Simulation summary

compound  symmetry  system  theory  remark  result  lab value
ScPd5Zn4 (110)  P4/mmm, No. 123  4.5 Å thick film  DFT (PBEsol)  -  calculated bandgap energy 0.0 eV  -
LaSe2  Pma2  As substituting for Se (site 4 of 4), 1 in 16  hybrid DFT (HSE06)  -  calculated largest energy gap near the Fermi level 0.260 eV; calculated E_LUMO − E_HOMO 0.000 eV  LaSe2 (P21/c): band gap 1.06 eV (film, optical transmission)
CuAg3Hg2Sn2S4Se4  P1, No. 1  -  GAM  -  heat of formation -0.2 eV atom⁻¹  -
KGeH3  Pmn21  neutral H vacancy (site 2 of 2), 40-atom cell  hybrid DFT (HSE06)  -  calculated E_LUMO − E_HOMO 1.764 eV; total magnetization of the cell 1 μ_B; highest spin moment of any atom 0.070 μ_B  -
Ti5FeN6 (010)  C2/m, No. 12  13.4 Å thick film  DFT (r2SCAN)  not the ground state  surface energy per unit area 3.0 J m-2  -
beta-LiFePO4  -  neutral V_O (3-fold site), 28-atom host supercell  HSEsol  -  calculated largest energy gap near the Fermi level 3.024 eV; calculated E_LUMO − E_HOMO 3.024 eV; total magnetization of the cell 16 μ_B; highest spin moment of any atom 3.620 μ_B  -
Sc4AgZn2Al  R-3m  -  r2SCAN+D3(BJ)-ATM  -  average DOS within approximately ±0.4 eV of the Fermi level 0.691 states/eV per atom  -
TiCuAl  I4mm, No. 107  Ag_Cu, substitution level 1/9  MS-PBEl  doubtful: it includes the strain energy of another functional's geometry  energy of substitution 0.4 eV  -
Zr3Ti5PN7  C2, No. 5  two widely spaced dopants  vdW-DF2  -  average DOS within approximately ±0.4 eV of the Fermi level 0.450 states/eV per atom  -
Y2SiI2  R-3m  -  r2SCAN+D3(BJ)  -  unit cell dimension a 4.200 Å; lattice parameter c 31.73 Å; theoretical density 4.723 g/cm3; avg. NN distance rNN 2.985 Å; mean Si–neighbor distance (6 nearest neighbors) 2.878 Å  -
Sc8Te (10-10)  P-62m, No. 189  14.5 Å thick film  hybrid DFT (HSE06)  -  average DOS within approximately ±0.2 eV of the Fermi level 0.773 states/eV per atom  -
ZrIr2Ni  P4/mmm, No. 123  Hf_Zr, 12.5% Hf-doped  MS1  -  average DOS within approximately ±0.4 eV of the Fermi level 0.728 states/eV per atom  -
V5Se4  I4/m, No. 87  Zr_V (12-fold site), substitution level 1/15  DFT (PBEsol)  -  energy of substitution 0.3 eV  -
ordered BiSbS0.5Te2.5  P2/m, No. 10  -  PET-OMAD-S+D3(BJ) (machine-learned potential)  -  heat of formation -0.2 eV atom⁻¹  -
Fe4Ir  -  film, in (110) orientation,, approximately 9 Å thick, {310} in cubic notation  DFT (r2SCAN)  -  average DOS within approximately ±0.2 eV of the Fermi level 0.554 states/eV per atom; electron spin polarization in an energy window around EF -38.95 %; highest spin moment of any atom 3.288 μ_B  -
Hf3ZrAl2  P-3m1  -  hybrid DFT (HSE06)  -  heat of formation -0.3 eV atom⁻¹  -
In2AlN3 (100)  I-4m2, No. 119  6.7 Å thick film  HSE12  -  electron affinity (EA) 4.0 eV  -
RuCo2PtAl4  Cmmm  neutral Al-on-Ru antisite, 32-atom cell, from the pure elements  hybrid DFT (HSE06)  doubtful: it includes the strain energy of another functional's geometry  ΔEf 0.4 eV  -
GeSiO4  P-421m  neutral Si-on-Ge antisite, 24-atom cell, from the pure elements  DFT (r2SCAN)  doubtful  ΔEf -3.0 eV  -
AgCu5  Amm2  (110) surface, 5.5 Å film  hybrid DFT (HSE06)  doubtful: it includes the strain energy of another functional's geometry  surface energy per unit area 1.3 J m-2  -
Pt2Al  Pnma, No. 62  Cd_Al, substitution level 1/8  r2SCAN+rVV10  -  average DOS within approximately ±0.4 eV of the Fermi level 0.364 states/eV per atom  -
HfS3  P21/m, No. 11  -  HISS  -  calculated largest energy gap near the Fermi level 2.372 eV; calculated E_LUMO − E_HOMO 2.372 eV  optical gap 2.8 eV (ZrSe3 type, optical absorption)
HfTi4C2N3  I4mm  (110) surface, 8.6 Å film  HISS  -  work function φ 2.9 eV  -
LaIrRhSnP  P4/nmm  (100) surface, 4.1 Å film  DFT (r2SCAN)  -  work function φ 4.0 eV  -